First-principles data

At the DFT-PBE level, a sheet of WMo3O12 shows a hole conductivity effective mass (directional harmonic mean) of 1.208 m₀.

At the DFT-PBE level, platinum germanide (PtGe) (#62) (fixed NiGe cell) shows a mean density of states in a window of roughly ±0.2 eV centred on E_F of 0.214 states/eV per atom.

According to DFT-PBEsol, barium aluminum tantalum oxide (Ba₂AlTaO₆) (#225) (remark: without LO-TO splitting) has a highest optical phonon frequency at Γ of 776 cm^-1.

At the DFT-PBEsol level, rock-salt KCl (Fm-3m) shows a volume per atom of 30.0 Å³/atom. As measured, it has a volume of 31.15 Å³/atom (diffraction).

According to optB88-vdW, TiMo2PtS8 (P3m1) (+1% biaxial strain in the (0001) plane) has a mean density of states in a window of roughly ±0.4 eV centred on E_F of 0.314 states/eV per atom.

At the DFT-PBE level, HfSnO4 (P-4m2) shows a minimum optical phonon frequency ω_min at the Γ point (imaginary modes negative) of 40.98 cm^-1, an average ε_∞ of 5.259 and a mean long-wavelength refractive index of 2.293.

According to DFT-PBEsol, gallium aluminum nitride (Ga₂AlN₃) (#156) has a lattice constant a of 3.158 Å, a unit-cell parameter c of 15.37 Å, a ρ_calc of 5.215 g/cc, a mean nearest-neighbor separation of 1.920 Å, a shortest Ga–X distance (X in the first shell) of 1.934 Å and a longest Ga–neighbour distance in the first coordination sphere of 1.961 Å.

According to MACE-MPA-0 (machine-learned potential), strontium hafnium tantalum oxide (Sr₂HfTaO₆) (#123) has a G_Hill of 78.34 GPa, a Young's modulus E in the Hill approximation of 202.7 GPa, a single-crystal elastic constant C11 of 261.1 GPa, a single-crystal elastic constant C12 of 142.4 GPa, a single-crystal elastic constant C13 of 85.27 GPa and a single-crystal elastic constant C33 of 324.9 GPa.

According to MACE-MPA-0 (machine-learned potential), ordered InP₀.₂₅Sb₀.₇₅ (#25) (uniaxial strain ∥ [001]: +3.6%) has a volume per atom of 33.7 Å³/atom.

At the DFT-PBE level, cubic BaSnO3 (Pm-3m) shows a volume per atom of 14.7 Å³/atom. In experiments on it, the volume is 13.87 Å³/atom (diffraction).

According to DFT-PBE, LiCaCrF6 (P-31c) (spins ferromagnetic) (remark: doubtful: it includes the strain energy of another functional's geometry) has a formation enthalpy of -3.16 eV per atom.

At the AM05 level, an atomically thin sheet of ordered In₀.₅Ga₀.₅Se₀.₅Te₀.₅ (in-plane ε_xx = ε_yy = +2.4%) (remark: doubtful) shows a conduction band minimum below the vacuum level of 4.47 eV.

According to DFT-PBEsol, HfZr₂Ni₃ intermetallic (#38) has a mean density of states in a window of roughly ±0.4 eV centred on E_F of 0.780 states/eV per atom.

At the PET-OMat-S (machine-learned potential) level, Ru₃Ga intermetallic (#225) shows a minimum optical phonon frequency ω_min at the Γ point (imaginary modes negative) of 165.2 cm^-1.

At the revPBE level, Li6BSi2 (P-62m) (on the lattice of Ti6BSi2) shows a computed VBM–CBM gap of 0.00 eV.

At the DFT-PBE level, GeHfO₄ (#65) shows a formation enthalpy of -2.46 eV per atom.

At the HSE06@PBE level, BCsSe₃ (#14) shows a computed VBM–CBM gap of 2.58 eV.

At the GW (G0W0 from PBEsol) level, AsB₃P₂ (#156) shows a computed smallest direct gap of 3.418 eV.

At the DFT (LDA) level, lead zinc telluride (PbZnTe₂) (#115) shows a minimum optical phonon frequency ω_min at the Γ point (imaginary modes negative) of 28.84 cm^-1.

According to DFT-PBE, C₆GeSi₅ (#157) ((10-10) biaxial strain, ε_∥ = +1%, ε_⊥ = 0) has a mean nearest-neighbor separation of 1.913 Å, a shortest Si–X distance (X in the first shell) of 1.893 Å and a longest Si–neighbour distance in the first coordination sphere of 1.934 Å.

According to MACE-MPA-0+D3(BJ) (machine-learned potential), BaSrOTe (P4/mmm) has a bulk modulus B_0 of 41 GPa.

According to DFT (r2SCAN), magnesium gold antimonide (Mg₆AuSb) (#38) (fixed Mg₆CuSb cell) has a mean nearest-neighbor separation of 2.842 Å and an average Au-site bond length (8 nearest neighbors) of 2.880 Å.

According to DFT (r2SCAN), BaVO2S (Pmm2) has a magnetization M of 0.20 Bohr magnetons per atom.

According to MACE-MPA-0+D3(BJ) (machine-learned potential), ordered GeZr₀.₅Ti₀.₅O₄ (#3) (-0.75% isotropic strain within the (001) plane) has a volume per atom of 11.8 Å³/atom.

At the PBEsol+D3 level, Ge3Si3N8 (Imm2) (+2.25% uniaxial strain along [100]) shows an electron effective mass m* of 0.37 m₀.

According to PBE+D3, ZnO (P42/mnm) (remark: doubtful) has an average ε_∞ of 4.992. When ZnO (wurtzite, P63mc) is measured, the electronic permittivity is 3.7 (298 K).

According to BLYP, an atomically thin sheet of niobium tin sulfide (NbSnS₄) has a mean density of states in a window of roughly ±0.2 eV centred on E_F of 0.461 states/eV per atom.

According to DFT-PBEsol, iron selenide (FeSe) (#166) has a ρ_calc of 7.247 g/cc, a mean nearest-neighbor separation of 2.514 Å, a lattice constant a of 3.292 Å, a unit-cell parameter c of 9.871 Å and an average Fe-site bond length (6 nearest neighbors) of 2.514 Å. In experiments on FeSe (P4/nmm), the density is 6.7 g/cm³ (300 K).

According to GLLB-SC, AsNa₆PS₄Se₄ (#1) (-1% isotropic strain within the (001) plane) has a computed VBM–CBM gap of 2.11 eV.

At the DFT-PBEsol level, strontium hafnium lead oxide (Sr₂HfPbO₆) (#225) (at p = 4.5 GPa) shows an electron effective mass m* of 0.33 m₀.

At the HSE06@PBE level, an atomically thin sheet of Bi₂OTe₂ shows a computed smallest direct gap of 1.828 eV.

According to DFT-PBEsol, CdZnO2 (P3m1) (-3% uniaxial strain along [0001], other dimensions held) has a mean nearest-neighbor separation of 2.021 Å, a shortest O–X distance (X in the first shell) of 1.926 Å and a longest O–neighbour distance in the first coordination sphere of 2.181 Å.